Computed values

Task: estimate the a learned potential, on a structure that the potential relaxed and DFT didn't result for Ag1 As5 Si3 in No. 12.
Answer: equilibrium volume V0 from ML force field relaxation only (no DFT relaxation) 22.65 Å^3/atom, energy of formation ΔEf from a machine-learned interatomic potential at the geometry optimized with that potential rather than DFT 0.039 eV per atom and ΔE_MLIP vs. competing phases (MLIP-relaxed, not DFT-relaxed) 122 meV atom⁻¹

Task: estimate the r2SCAN result for Fe2Ru3IrSn2 in Pn-3m.
Answer: mass per unit volume 11.76 g/cm^3, formation energy ΔEcp relative to the most competing phases 4 meV atom⁻¹, cohesive energy 5.37 eV per atom and DOS(EF) 0.20 per eV per atom

Q: What does r2SCAN give for strontium dicarbide in No. 63?
A: The average volume per atom is 15 Å^3/atom.
In experiments on SrC2 (I4/mmm), the volume is 19.09 Å³/atom (diffraction).

Q: What does r2SCAN give for Ir2 Nb1 Os6 Ta1 in No. 5?
A: The mass per unit volume is 20.29 g/cm^3, the formation energy ΔEcp relative to the most competing phases is 78 meV atom⁻¹, the cohesive energy is 7.88 eV per atom and the DOS(EF) is 0.60 per eV per atom.